Calculated properties

PBE+D3(BJ) gives CsRbSnBr₆ [F-43m, no. 216] a VRH Poisson's ratio of 0.278, a polycrystalline longitudinal elastic wave velocity vl of 2.265 km s⁻¹, a shear sound speed (polycrystalline) of 1.256 km s⁻¹ and a Debye temperature (elastic) of 127.5 K.
When InAs (F-43m) is measured, the shear modulus is 28 GPa and the Young's modulus is 76 GPa (polycrystal). PET-MAD-S 1.6 (machine-learned potential) predicts that rock-salt InAs [Fm-3m, no. 225] has a G_VRH of 30.33 GPa, an E_Hill of 78.17 GPa and an energy relative to wurtzite of 232.9 meV atom⁻¹.
WC predicts that Tl₂Ga₂SeTe₃ [Pma2, no. 28] (remark: doubtful: it includes the strain energy of another functional's geometry) has a heat of formation of -0.37 eV atom⁻¹.
PBEsol predicts that LaYNb₂O₈ [C2, no. 5] ((010) in-plane biaxial strain of +4.5%, no out-of-plane cell relaxation) has a mean distance to the closest neighbouring atom of 1.984 Å, a smallest first-neighbour distance of oxygen of 1.862 Å and a largest O–ligand distance in the first coordination shell of 1.928 Å.
PBE gives Co6ZnGeC2 [P4/mmm] (+1.6% biaxial strain in the (001) plane, other dimensions held) a DOS within ~0.2 eV of EF of 0.610 states/eV per atom.
PET-OMat-S (machine-learned potential) predicts that ScHfFe₄ [F-43m, no. 216] has a bulk modulus B0 of 111 GPa.
r2SCAN gives PbSiCSn [P3m1] (remark: doubtful: it includes the strain energy of another functional's geometry) a heat of formation of 0.65 eV atom⁻¹.
MACE-MPA-0 (machine-learned potential) predicts that Al₄PAs₃ [Amm2, no. 38] has a lowest optical phonon frequency at Γ (imaginary shown as negative) of 81.00 cm-1.
PBEsol gives hexagonal diamond Sn [P63/mmc] a lowest optical phonon frequency at Γ (imaginary shown as negative) of 25.01 cm-1.
PBE+D3(BJ) predicts that TiW₂MoS₈ [P3m1, no. 156] (uniaxial strain ε = +3% along [11-20]) has a ⟨ε⊥⟩ of -0.587 %.
GFN1-xTB (tight binding) predicts that MoSSe [P3m1, no. 156] ((0001) in-plane biaxial strain of +1%, no out-of-plane cell relaxation) (remark: doubtful: it relaxed to a cell whose proportions differ from the given one's by over 8%) has an energy relative to the unstrained structure of 2.021 meV atom⁻¹ and a mean in-plane stress σ∥ (positive = tensile) of 1.649 GPa.
AM05 gives CaCu5-type SrPt₅ a calculated electronic band gap of 0.00 eV.
LDA gives AgAlTe2 [I-42d] (-1.5% uniaxial strain along [100]) an energy relative to the unstrained structure of 0.700 meV atom⁻¹ and a uniaxial tensile stress (negative in compression) of -0.505 GPa.
GFN1-xTB (tight binding) predicts that Si5C4Ge [P3m1] (at 12 GPa) (remark: doubtful: it relaxed to a cell whose proportions differ from the given one's by over 8%) has a mean atomic volume of 12.3 Å^3/atom.
Experimentally, KHgCl3 (phase not stated) has a formation enthalpy of -671.1 kJ/mol. r2SCAN gives KHgCl₃ [Pm-3m, no. 221] a heat of formation of -1.30 eV atom⁻¹.
In the lab, unstrained FeCO3 (calcite type, R-3c) shows an ordered moment of 5 μB (for Fe, neutron diffraction). LDA predicts that calcite-type FeCO₃ (ε_biax = -1.6% in the (0001) plane) has a DOS within ~0.2 eV of EF of 1.008 states/eV per atom, a DOS spin polarization near EF of -100 % and a maximum spin magnetic moment on a single atom of 3.546 μB.
PBEsol predicts that Mg₂GePBr₃ [P4/mmm, no. 123] has a heat of formation of -0.90 eV atom⁻¹.
GFN1-xTB (tight binding) predicts that CSi₅N₈ [F-43m, no. 216] has a mean atomic volume of 8.3 Å^3/atom.
PBE+D3(BJ) predicts that ScSbSeTe₂ [R3m, no. 160] has a mean atomic volume of 27.7 Å^3/atom.
PBEsol gives HfZrTi₂O₈ [C222, no. 21] (uniaxial strain ε = +0.8% along [001]) a calculated electronic band gap of 2.22 eV.
PBE gives Be₁₀ZnCdO₁₂ [P1, no. 1] (ε_biax = +1% in the (010) plane) (remark: doubtful) a harmonic mean of the directional hole effective masses of 1.691 m_0.
PBEsol gives a two-dimensional (2D) nanosheet of ZrTiSn₂Se₈ (with the lattice vectors of ZrTiSn₂S₈) a mean distance to the closest neighbouring atom of 2.581 Å, a vertical height h between the lowest and highest atoms of 3.340 Å and an average distance from the Se site to its 3 nearest neighbors of 2.641 Å.
As measured, unstrained SnO2 (P42/mnm) has a volume of 11.92 Å³/atom (diffraction). PBEsol gives rutile SnO₂ (ε_biax = +2.4% in the (001) plane) a mean atomic volume of 12.6 Å^3/atom.
SCAN predicts that BaFe₂TiO₆ [R3, no. 146] (uniaxial strain ε = +2% along [0001]) (remark: doubtful) has a CBM effective mass of 5.92 m_0.
LDA gives RuTa₃O₈ [Cm, no. 8] (P = 6 GPa) a mean atomic volume of 12.2 Å^3/atom.
MACE-MPA-0 (machine-learned potential) gives Fe₄RhCo₃ [P4/mmm, no. 123] (ε_biax = -3.6% in the (001) plane) an energy relative to the unstrained structure of 20.93 meV atom⁻¹ and a mean in-plane stress σ∥ (positive = tensile) of -6.371 GPa.
r2SCAN gives Nb₂C [P-3m1, no. 164] a DOS within ~0.2 eV of EF of 0.346 states/eV per atom and an avg. Fermi velocity vF of 3.203 10⁵ m/s.
PBE+D3 gives LiAlPI [P6₃mc, no. 186] (ε_biax = +2% in the (0001) plane) a mean atomic volume of 27.1 Å^3/atom.
In the lab, ZnAg (Pm-3m) shows a C11 of 101.9 GPa (ultrasonic pulse-echo data of Matsuo 1980) and a C44 of 54.8 GPa (ultrasonic pulse-echo data of Matsuo 1980). SevenNet-l3i5 (machine-learned potential) gives β′-ZnAg [Pm-3m, no. 221] a stiffness matrix element C11 of 88.81 GPa, a stiffness matrix element C12 of 95.39 GPa and a stiffness matrix element C44 of 19.02 GPa.
PBE predicts that MnP-type FeP (ε_biax = -1.5% in the (001) plane) has a largest P–ligand distance in the first coordination shell of 2.568 Å and an ε⊥ (normal to the (001) plane) of 0.990 %.
CHGNet 0.3.0 (machine-learned potential) predicts that AuSbSSe [Amm2, no. 38] (P = 1 GPa) has a mean atomic volume of 22.1 Å^3/atom.
PBEsol gives ZnGeN₂ [R3m, no. 160] (ε_biax = -0.8% in the (0001) plane) an energy relative to the unstrained structure of 1.760 meV atom⁻¹ and a mean in-plane stress σ∥ (positive = tensile) of -2.962 GPa.